Calculated properties

Ca1 F2, (010) film, about 7 Å thick, with Br for the outermost F by HSEsol -> E$_{vac}$ − E$_{VBM}$ 8.43 eV
N1 Nb1(110) slab in I4$_1$md, no. 109, 6.1 Å film by HSE06 -> E$_{vac}$ − E$_{VBM}$ 3.13 eV
Cs2 I6 Sn1(111) slab in Fm$\bar{3}$m, no. 225, 7.0 Å film by PBE -> E$_{vac}$ − E$_{VBM}$ 5.78 eV [measured: Cs2 I6 Sn1 (Fm-3m): ionisation energy 5.92 eV (approximate value, X-ray photoelectron spectroscopy)]
SnGeO4 in P-421m, (100) surface, 6.9 Å film by LDA -> E$_{vac}$ − E$_{VBM}$ 8.08 eV
Al1 As2 In3 P2(010) slab in Cm, no. 8, 8.3 Å film by PBEsol -> E$_{vac}$ − E$_{VBM}$ 5.20 eV
wurtzite AlP in P63mc, (10-10) surface, 6.7 Å film by r2SCAN -> E$_{vac}$ − E$_{VBM}$ 6.01 eV
Bi1 La1 O1 S1 Se1, sheet by PBEsol+D3(BJ) -> E$_{vac}$ − E$_{VBM}$ 5.28 eV
tetragonal SnF$_2$(001) slab, 10.3 Å film by HSE06@PBE -> E$_{vac}$ − E$_{VBM}$ 6.22 eV
tetragonal rutile SnO$_2$(100) slab, 11.9 Å film by HSE06 -> E$_{vac}$ − E$_{VBM}$ 9.17 eV [measured: SnO2 (rutile, P42/mnm): ionisation energy 8.5 eV]
Pb1 S2 Sn1(10$\bar{1}$0) slab in R$\bar{3}$m, no. 166, 8.3 Å film by PBE -> E$_{vac}$ − E$_{VBM}$ 4.39 eV
Hg3 S1 Te2(11$\bar{2}$0) slab in P3m1, no. 156, 6.7 Å film by PBEsol -> E$_{vac}$ − E$_{VBM}$ 5.10 eV
Ga1 Sb1(110) slab, 4.4 Å film by HSE06 -> E$_{vac}$ − E$_{VBM}$ 5.27 eV [measured: ionisation energy 4.91 eV ((110) face)]